Computed values

## TeSeO₄ (Cc, no. 9)
r2SCAN+rVV10 results
ΔEf: -0.9 eV/atom

## Ag₃Au₃In(001) surface (Cm, no. 8)
r2SCAN meta-GGA results
surface energy per unit area: 0.9 J/m²

## LiGe2Br5 (Cm), (510) surface
r2SCAN+rVV10 results
surface energy per unit area: 0.2 J/m²

## CoRhAl₆ (P6̄m2, no. 187)
r2SCAN meta-GGA results
ΔEf: -0.5 eV/atom

## AgCuSc₂Te₄ (R3m, no. 160), temperature: 900, bands: hse06, carriers: electrons, doping: 19
AMSET without the carriers' screening of phonons (r2SCAN's bands fitted to HSE06's, with spin-orbit coupling) results
thermoelectric power from AMSET for 10¹⁹ electrons/cm³ at 900 K: -462 μV/K
(S²σ)_max (n-type, T = 900 K, AMSET): 26.9 μW/(cm K²)
peak n-type thermoelectric power factor S²σ at 900 K along the most favorable axis, from AMSET: 39.3 μW/(cm K²)
AMSET peak σS² along the most favourable axis divided by σS² along the least favourable axis at equal n-type doping and 900 K: 13.7
maximum figure of merit zT under electron doping at 900 K using an assumed lattice thermal conductivity: 1.29

## HfRhBi (P6₃mc, no. 186), no spin
r2SCAN+rVV10 results
ΔEf: -0.5 eV/atom

## Zn(NO3)2 (R-3)
HSE06+D3 results
ΔEf: -0.5 eV/atom
lab value: Zn(NO3)2 (Pa-3): formation enthalpy = -483.7 kJ/mol (298 K)

## LiAg₃ (I4/mmm, no. 139), spin-orbit: if heavy
r2SCAN meta-GGA results
lowest principal value of ρe-ph at 300 K from r2SCAN with any correction for spin-orbit interaction: 3.55 micro-ohm cm
r2SCAN electrical resistivity anisotropy ratio (max/min, including any SOC correction): 1.09
ρph(77 K) from Ziman's formula (r2SCAN, with any SOC correction): 0.65 micro-ohm cm
d ln ρe-ph/dT at T = 300 K (r2SCAN, SOC-corrected where applicable): 0.363 % per K
electron momentum relaxation time at 300 K (Drude model): 21.5 fs
intraband plasma energy at the r2SCAN level: 7.78 eV

## MgZr₂O₅ (Cmcm, no. 63)
r2SCAN meta-GGA results
ρ_calc: 4.42 g/cc
decomposition energy ΔEd (compound minus competing phases): 56 meV per atom
cohesive energy Ec: 6.90 eV/atom

## aluminum tantalate (I4₁md, no. 109), temperature: 300
r2SCAN meta-GGA results
highest principal lattice thermal conductivity (LTC) at 300 K from an r2SCAN phonon BTE calculation: 10.99 W/(m·K)
isotope-pure κph at T = 300 K, averaged over directions (BTE, r2SCAN): 10.88 W/(m·K)
Γ_4ph/Γ_total of heat-carrying phonons at 300 K (r2SCAN, BTE): 4.5 %
thermal-conductivity-weighted median phonon mean free path at 300 K from r2SCAN BTE calculations: 40.1 nm
r2SCAN-BTE κl ∥ a at 300 K: 10.99 W/(m·K)
phonon thermal conductivity along b at 300 K from r²SCAN Boltzmann transport calculations: 10.99 W/(m·K)
lab value: AlTaO4 (C2/m): thermal conductivity = 3.9 W/(m K) (polycrystal, 94.5% dense, 298 K, laser flash with DSC heat capacity)

## Cs₂RbKHf₂Mo₂N₈ (P2₁, no. 4)
HSE06 hybrid DFT results
theoretical Eg: 2.8 eV

## CsNa8Br (P4mm)
optB86b-vdW results
ρ_calc: 1.73 g/cc
decomposition energy ΔEd (compound minus competing phases): 72 meV per atom
DOS at EF: 0.44 per eV per atom

## vanadium disilicide(101) surface (F222, no. 22)
r2SCAN meta-GGA results
surface energy per unit area: 2.2 J/m²

## CuBe₄O₅ (C2, no. 5)
r2SCAN+U results
remark: without LO-TO splitting
highest phonon wavenumber at q = 0 (without LO–TO splitting): 837 cm^-1

## Cu6Cr3RhMo4O24 (P1)
r2SCAN meta-GGA results
mean atomic volume: 11 Å³/atom

## tungsten tetraboride (P6₃/mmc, no. 194), pH: 7
a Pourbaix diagram (r2SCAN, with tabulated energies of ions and oxides) results
Gibbs free energy relative to the stable Pourbaix phases at 1.23 V and pH 7: 6.77 eV/atom
mole fraction of constituent elements other than O and H leached or evolved as gas at 1.23 V, pH 7: 100 %
volume of oxygen-bearing solid decomposition products relative to the original volume at 1.23 V and pH 7: 0.0

## Ta₆InSb(211) surface (Pm3̄, no. 200)
r2SCAN meta-GGA results
surface energy per unit area: 2.0 J/m²

## zinc molybdate (C2/m, no. 12)
HSE06 hybrid DFT results
theoretical Eg (direct): 4.47 eV
theoretical band gap with SOC: 4.45 eV
lab value: ZnMoO4 (wolframite, P2/c): band gap = 3.22 eV

## InAsS₃(001) surface (Pnma, no. 62)
r2SCAN+rVV10 results
surface energy per unit area: 0.1 J/m²

## Na₄GaAlTa₂O₁₀(211̄) surface (Cc, no. 9)
r2SCAN meta-GGA results
surface energy per unit area: 1.2 J/m²

## Po₂Te (C2, no. 5)
optB86b-vdW results
theoretical Eg (direct): 0.26 eV

## Cu₂MgGeTe₄ (I4̄2m, no. 121), temperature: 300, mass of: Mg, mass: 112.4
Boltzmann equation in PET-MAD, on a structure that the potential relaxed and DFT didn't, with Mg's mass set to 112.4 results
orientationally averaged κph at T = 300 K from the BTE with a machine-learned force field and an artificial mass for one element: 5.95 W/(m·K)
lattice thermal conductivity along the most conductive direction at 300 K from the Boltzmann transport equation (machine-learned potential, atomic mass of one element changed): 6.17 W/(m·K)
phonon thermal conductivity κph in the lowest-κ direction at 300 K, from the Boltzmann equation with an ML potential and a modified mass for one element: 5.50 W/(m·K)
MLIP-BTE phonon thermal conductivity anisotropy factor (highest/lowest direction) at 300 K with one element's atomic mass modified: 1.12
average isotopically pure lattice thermal conductivity at 300 K (BTE, machine-learning potential, atomic mass of one element changed): 6.09 W/(m·K)
average fractional linewidth Γ/ω at T = 300 K from the ML-potential phonon BTE with a fictitious mass for one atomic species: 1.28 %

## Cs₂W₃Mo₃Te₃Se₃ (P6̄, no. 174), temperature: 300
r2SCAN+rVV10 results
highest principal lattice thermal conductivity (LTC) at 300 K from an r2SCAN phonon BTE calculation: 5.06 W/(m·K)
isotope-pure κph at T = 300 K, averaged over directions (BTE, r2SCAN): 2.04 W/(m·K)
Γ_4ph/Γ_total of heat-carrying phonons at 300 K (r2SCAN, BTE): 9.9 %
thermal-conductivity-weighted median phonon mean free path at 300 K from r2SCAN BTE calculations: 17.5 nm
r2SCAN-BTE κl ∥ a at 300 K: 0.42 W/(m·K)
phonon thermal conductivity along b at 300 K from r²SCAN Boltzmann transport calculations: 0.42 W/(m·K)

## Mg₃(SeO₄)₂F₂ (P2₁/c, no. 14)
HSE06 hybrid DFT results
magnetic moment: 0.0 μB per atom

## Li2GeSe3 (Cc)
ensemble Monte Carlo (on r2SCAN's valleys corrected by HSE06) results
MC-simulated electron mobility μn along the applied field: 140 cm2/V·s

## Na₅C₄S₂ (Cmcm, no. 63), no spin
r2SCAN meta-GGA results
mean atomic volume: 17 Å³/atom

## chalcopyrite-type zinc silicon phosphide(101) surface
r2SCAN meta-GGA results
surface energy per unit area: 1.1 J/m²

## GdMnNiCu₃ (Amm2, no. 38)
DFT (PBEsol) results
phonon contribution to the resistivity at T = 300 K along the best-conducting axis: 16.09 micro-ohm cm
average phonon-limited current spin polarization: -40 %
magnitude of the mean phonon-limited current spin polarization: 40 %
max. current spin polarization P_max over all directions (e–ph scattering only): 49 %

## CeHf₇O₁₆ (P1, no. 1), temperature: 300
Boltzmann equation in PET-OMat, on a structure that the potential relaxed and DFT didn't results
isotropic average of the lattice thermal conductivity κl at 300 K from MLP-based BTE calculations: 4.99 W/(m·K)
κph at 300 K along the most thermally conductive direction, from the BTE using a machine learning potential (MLP): 5.36 W/(m·K)
lattice thermal conductivity along the least conductive direction at 300 K (BTE, machine-learned potential): 4.51 W/(m·K)
ratio of maximum to minimum directional lattice thermal conductivity at 300 K from the Boltzmann transport equation with a machine learning interatomic potential: 1.19
direction-averaged LTC in the isotopically pure limit at 300 K (MLP-based phonon BTE): 5.00 W/(m·K)
average phonon linewidth-to-frequency ratio at 300 K from the Boltzmann transport equation with a machine-learned interatomic potential: 2.17 %

## Sc₃MoN₄ (Pm3̄m, no. 221)
r2SCAN meta-GGA results
ΔEf: -1.7 eV/atom

## GeSiO4 (Cmmm), temperature: 300
r2SCAN+rVV10 results
κL,c(300 K) from DFT (r2SCAN) + phonon BTE: 71.96 W/(m·K)

## Nd₂MoO₆ (C2/c, no. 15)
r2SCAN meta-GGA results
shear modulus μ: 53 GPa
modulus of elasticity: 137 GPa